Computed values

Li2WO4 in Fd-3m | DFT-PBE | atomic volume 11.2 Å³ per atom; vs experiment: Li2WO4 (C2/c): volume = 10.36 Å³/atom (diffraction)
Cs4MgCr3Br12 in #204 | DFT-r2SCAN | enthalpy of formation -1.55 eV per atom
Mg3Sc2Si3O12 in #122 | DFT-r2SCAN | enthalpy of formation -3.25 eV per atom
Ba2MoO4 in #139 | r2SCAN+U | atomic volume 16.0 Å³ per atom
CsCrICl2 in #132 | r2SCAN+U | net magnetic moment μ 0.00 Bohr magnetons per atom
Ca2CoOsO6 in R-3 | r2SCAN+rVV10 | mass density 6.27 g/cc | E_coh 5.64 eV per atom | total density of states (TDOS) at EF 0.515 per eV per atom
Cs3TbS3 in #12 | DFT-r2SCAN | mass density 3.77 g/cc | energy relative to competing phases 37 meV per atom
tetragonal SrSnO3 in I4/mcm | DFT-HSE06 | calculated bandgap energy 3.48 eV; vs experiment: SrSnO3 (Pnma): optical gap = 3.88 eV (298 K, direct allowed transition, undoped, UV-visible absorption)
K3CrF6 in #225 | constrained RPA (on PBEsol's bands without spin) | constrained-RPA on-site interaction U for the frontier d manifold 6.9 eV | intra-atomic exchange parameter J_cRPA for the frontier d states 0.52 eV | U/W (cRPA, frontier d bands) 53.44 | energy cost of moving an electron between two ions divided by the hopping broadening of its orbitals 63.15
Cs2TiS3 in Cmcm | r2SCANh | calculated smallest direct band-gap energy Eg,dir 2.25 eV | mass density 3.61 g/cc | energy relative to competing phases -71 meV per atom
LiN in #71 | DFT-r2SCAN | mass density 1.95 g/cc | energy relative to competing phases -84 meV per atom | E_coh 3.57 eV per atom | total density of states (TDOS) at EF 0.18 per eV per atom
K2ZnBr4 in P21/m | DFT-PBE | calculated bandgap energy 3.66 eV
KNaAu2O4 in #12 | r2SCAN+rVV10 | atomic volume 14.5 Å³ per atom
barium pyrosulfate in #9 | DFT-HSE06 | net magnetic moment μ 0.00 Bohr magnetons per atom
Na2Mn3O7 in P-1 | r2SCAN+U | atomic volume 11.4 Å³ per atom; vs experiment: volume = 11.43 Å³/atom (diffraction)
RbLuW2O8 in P-3m1 | DFT-HSE06 | enthalpy of formation -2.56 eV per atom
RbTiSe2 in #166 | DFT-PBE | mass density 4.70 g/cc | E_coh 3.98 eV per atom | total density of states (TDOS) at EF 0.35 per eV per atom
La2Ni5B4 in #12 | DFT-r2SCAN | modulus of rigidity 69 GPa | E 179 GPa
alpha-BaCu2S2 | an optimally tuned hybrid (PBE-based, with a spin-orbit correction) | offset of the lowest direct gap above the band gap, calculated with the optimally tuned hybrid 0.01 eV
Hf2Pd2Hg in P4/mbm | DFT-r2SCAN | atomic volume 18.7 Å³ per atom
Li4Ta2S7 in Cm | DFT-r2SCAN | atomic volume 19.0 Å³ per atom
Lu3Rh3As2 in #189 | DFT-r2SCAN | enthalpy of formation -1.18 eV per atom
Fe5Nb2O12 in #1 | r2SCAN+U | enthalpy of formation -2.13 eV per atom
PbPd3O6 in #65 | DFT-r2SCAN | atomic volume 12.3 Å³ per atom
Sc2MnCo5B2 in #127 | DFT-r2SCAN | mass density 6.82 g/cc | energy relative to competing phases 11 meV per atom | E_coh 5.14 eV per atom | total density of states (TDOS) at EF 0.32 per eV per atom
BaRu2Ge2 in #139, spin polarization neglected | DFT-r2SCAN | mass density 7.56 g/cc | E_coh 4.99 eV per atom | total density of states (TDOS) at EF 0.37 per eV per atom
Cd2In4Bi3 in R-3m | DFT-r2SCAN | net magnetic moment μ 0.00 Bohr magnetons per atom
thallium(I) perrhenate in #2 | r2SCAN+rVV10 | mass density 7.41 g/cc | E_coh 5.27 eV per atom; vs experiment: TlReO4 (phase not stated): density = 6.89 g/cm³
CaBi2Se2S2 in #166 | DFT-HSE06 | calculated smallest direct band-gap energy Eg,dir 1.61 eV
Co3O4 in Fd-3m, temperature: 1200 | PET-OMat | mean linear thermal expansion coefficient from 300 to 1200 K by molecular dynamics with a universal interatomic potential 13.8 10⁻⁶/K | difference between the highest and lowest axial thermal expansion coefficients over 300–1200 K from molecular dynamics with a universal machine-learning potential 0.0 10⁻⁶/K
Li3SbO4 in C2/c | DFT-HSE06 | calculated smallest direct band-gap energy Eg,dir 4.85 eV
SrMn2H6 in #109 | DFT-r2SCAN | atomic volume 10.1 Å³ per atom